Simulation summary

Tellurium-site arsenic (As_Te) (site 5 of 7) in HfZr₃SeTe₇ (space group Pm) (1 in 14) was studied in N12, where its N(E) within ~0.4 eV of E_F equals 0.305 states/eV per atom.
Within hybrid DFT (HSE06), a SrLaAuSTe₂(010) slab (space group Cmcm) (21.6 Å film) is found to have a mean nearest-neighbour (NN) spacing of 2.786 angstrom, a vertical distance between the film's topmost and bottommost nuclei of 19.84 angstrom and a shortest interatomic distance d_min of 2.632 angstrom.
Niobium-site hafnium (Hf_Nb) in TiNbSn₄ (space group I4/mcm) (1 in 4) was studied in WC, where its N(E) within ~0.4 eV of E_F equals 0.730 states/eV per atom.
a SrLa₂Ag(110) slab (space group P4mm) (10.6 Å film) was studied in hybrid DFT (HSE06), where its work function φ equals 2.7 eV.
Zr₂TiZn₃ (space group P4/mmm) was studied in PET-MAD-S 1.6 (machine-learned potential), where its C44 equals 52.76 GPa, its Hill-averaged Poisson ratio equals 0.384, its polycrystalline P-wave velocity equals 4.625 km/s, its S-wave velocity of the polycrystalline material equals 2.007 km/s and its θ_D^el equals 261.0 K.
The neutral rubidium vacancy (V_Rb) (5-fold site) in RbSO₂H (space group C2/m) (40-atom cell) was studied in DFT (r2SCAN), where its average outward displacement of the defect's nearest neighbors equals -0.027 angstrom and its largest atomic shift in the host crystal equals 0.330 angstrom.
Within DFT (LDA), a freestanding sheet of ZrS₂ (space group R3̄m) (3 layers) is found to have a valence band maximum below the vacuum level of 6.5 eV. In experiments on ZrS2 (P-3m1), the ionisation energy is 6.9 eV (single crystal, (001) face, photoemission threshold).
LaCuO₃ (space group Pbcm) was studied in r²SCAN+D3(BJ), where its CBM effective mass equals 2.31 m_e.